Q: What does HSE give for orthorhombic C4 Ta2 V1 W1 (Amm2)?
A: The calculated band gap Eg is 0.00 eV.

Task: estimate the r2SCAN-L result for orthorhombic Cu2 Ge1 S2 Te1 (Imm2) (uniaxially strained by +2% along [010], zero transverse strain).
Answer: calculated band gap Eg 0.19 eV

Task: estimate the r2SCAN+D3(BJ) result for rhombohedral Pt1 S6 Sn1 Ti1 (R3) (ε_biax = -2.4% in the (0001) plane).
Answer: calculated band gap Eg 1.06 eV

Q: What does r2SCAN+rVV10 give for trigonal Hg2 Mg2 Se3 Te1 (P3m1)?
A: The calculated band gap Eg is 0.39 eV.

Q: What does HISS+SOC give for tetragonal Al1 Bi2 In1 (P-4m2) (remark: doubtful: so small a gap may close between the k-points)?
A: The calculated band gap Eg is 0.10 eV.

Task: estimate the HISS result for MoFe3Si2 (P4/mmm) (+1.6% uniaxial strain along [001], other dimensions held).
Answer: calculated band gap Eg 0.00 eV

Task: estimate the HSE result for rhombohedral Be1 Hg4 S4 Se1 (R3m).
Answer: calculated band gap Eg 0.79 eV

Q: What does HSE give for rhombohedral Ba1 Cu1 Li1 Si1 (R3m)?
A: The calculated band gap Eg is 0.00 eV.

Task: estimate the GGA-PBEsol result for cubic Ba1 Mo1 O6 Sr1 Zn1 (F-43m).
Answer: calculated band gap Eg 2.13 eV

Task: estimate the HSE06+D3(BJ) result for rhombohedral Br1 H1 Te1 Ti1 (R3m).
Answer: calculated band gap Eg 1.61 eV

Task: estimate the vdW-DF-cx result for monoclinic Al2 Bi3 Ga3 Sb2 (C2) (ε_biax = +2.4% in the (001) plane).
Answer: calculated band gap Eg 0.00 eV

Task: estimate the HSE result for orthorhombic Ga2 P1 Sb1 (Pmc21) (with the lattice vectors of Al2PSb).
Answer: calculated band gap Eg 0.83 eV

Q: What does DD-r2SCANH+SOC give for orthorhombic Cd5 Se3 Te2 (Imm2) (ε_biax = -0.8% in the (010) plane)?
A: The calculated band gap Eg is 1.45 eV.
In experiments on CdSe0.6Te0.4 (hexagonal, P63mc), the band gap is 1.55 eV (film, optical absorption).

Task: estimate the HSE result for ZnIn2SnO6 (R3) (+1.2% uniaxial strain along [0001]).
Answer: calculated band gap Eg 2.94 eV

Q: What does AM05 give for monoclinic In1 S1 Sb1 (P21/m) (with the lattice vectors of InAsS)?
A: The calculated band gap Eg is 0.00 eV.

Task: estimate the HSE result for Nb3CuRh2 (C2/m).
Answer: calculated band gap Eg 0.00 eV